Calculated properties

* Hf3Sn (Pm-3n): rSCAN ΔH<sub>f</sub> -0.24 eV per atom
* Hf2Nb3MoN6 (Amm2): MS-B86bl (remark: doubtful: it includes the strain energy of another functional's geometry) ΔH<sub>f</sub> -1.03 eV per atom
* monoclinic KSbF<sub>4</sub> (C2, monoclinic): HSE06 computed bandgap 5.68 eV
* NbW3Mo (Fmm2), +3% uniaxial strain along [010], other dimensions held: r2SCAN density of electronic states g(E) within roughly 0.2 eV on either side of the Fermi level 0.425 states/eV per atom, axial stress under uniaxial loading (tensile positive) 11.84 GPa
* orthorhombic SrZnSi (Pnma, orthorhombic): MACE-MPA-0 (machine-learned potential) lowest optical phonon frequency at Γ (imaginary shown as negative) 58.53 cm⁻¹
* D1a MoNi<sub>4</sub>: LDA density of electronic states g(E) within roughly 0.2 eV on either side of the Fermi level 1.020 states/eV per atom
* B<sub>2</sub>NSb, 2D sheet, +0.75% equibiaxial in-plane strain: PBEsol (remark: without LO-TO splitting) highest optical phonon frequency at Γ 1106 cm⁻¹
* Ti2Ru7 (Fmmm), +1.5% uniaxial strain along [001]: r2SCAN+SOC density of electronic states g(E) within roughly 0.2 eV on either side of the Fermi level 1.206 states/eV per atom
* Ti4Co3IrAs4 (P-43m): GW (G0W0 from HSE06) strong-absorption onset (α = 10 μm⁻¹) 2.857 eV, reflectivity at 589 nm 39.99 %, n(589 nm) 4.440, 589 nm extinction coefficient 0.001, n(193 nm) 1.887, 193 nm extinction coefficient 2.193
* tetragonal SnPtS<sub>4</sub> (P-4m2, tetragonal), +3% uniaxial deformation along [001]: r2SCAN ΔE vs. the undeformed cell 3.583 meV/atom, axial stress under uniaxial loading (tensile positive) 1.800 GPa
* tetragonal La<sub>2</sub>Sb (I4/mmm, tetragonal): PBEsol density of electronic states g(E) within roughly 0.2 eV on either side of the Fermi level 1.379 states/eV per atom
* orthorhombic CsMg<sub>2</sub>Zn<sub>2</sub>As<sub>3</sub> (Pmmm, orthorhombic): HSE06 computed lowest direct bandgap 1.430 eV
* tetragonal Fe<sub>5</sub>BGe<sub>2</sub> (I4/mcm, tetragonal): PBEsol density of electronic states g(E) within roughly 0.4 eV on either side of the Fermi level 0.915 states/eV per atom, spin polarization near the Fermi level -53.71 %, shear modulus (VRH average) 83.18 GPa, Young's modulus (Voigt–Reuss–Hill average) 216.3 GPa, elastic modulus C<sub>11</sub> 331.9 GPa, elastic modulus C<sub>12</sub> 156.8 GPa
* rhombohedral GeBiSe<sub>3</sub> (R-3, rhombohedral), at the lattice parameters of SiBiSe<sub>3</sub>: evGW@r2SCAN computed bandgap 1.38 eV
* hexagonal TiS (P-6m2, hexagonal), under 16 GPa: r2SCAN mean atomic volume 13.6 Å³/atom [observed: TiS (R-3m) at ambient pressure: volume 14.86 Å³/atom (diffraction)]
* Lu3O8 (P-62m), on the lattice of U3O8: HSE06 computed bandgap 0.00 eV
* orthorhombic Ti<sub>2</sub>ZrPd<sub>4</sub>Ge<sub>2</sub>Si<sub>2</sub> (Immm, orthorhombic): PET-OMat-S (machine-learned potential) B<sub>0</sub> 154 GPa
* rhombohedral CaYB<sub>2</sub>S<sub>6</sub> (R-3, rhombohedral): PBEsol (remark: doubtful: the average over energy may be far from the value at the Fermi level itself, and can even change the other way) density of electronic states g(E) within roughly 0.2 eV on either side of the Fermi level 0.685 states/eV per atom
* hexagonal Pb<sub>6</sub>Se<sub>5</sub>S (P-62m, hexagonal): PBEsol mean atomic volume 28.3 Å³/atom
* Tl5Br4I (C2/m): r2SCAN computed lowest direct bandgap 2.495 eV
* trigonal V<sub>5</sub>Mo<sub>4</sub> (P-3m1, trigonal): r2SCAN mean atomic volume 14.2 Å³/atom
* rhombohedral SrLa<sub>2</sub>TiO<sub>6</sub> (R-3, rhombohedral), at the lattice parameters of SrLa<sub>2</sub>SnO<sub>6</sub>: r2SCAN B<sub>0</sub> 78 GPa
* rhombohedral Zr<sub>7</sub>Ni<sub>6</sub> (R-3m, rhombohedral): EAM (force field) (remark: without LO-TO splitting) highest optical phonon frequency at Γ 289 cm⁻¹
* orthorhombic K<sub>2</sub>PdS<sub>2</sub> (Pbam, orthorhombic): LDA ΔH<sub>f</sub> -1.03 eV per atom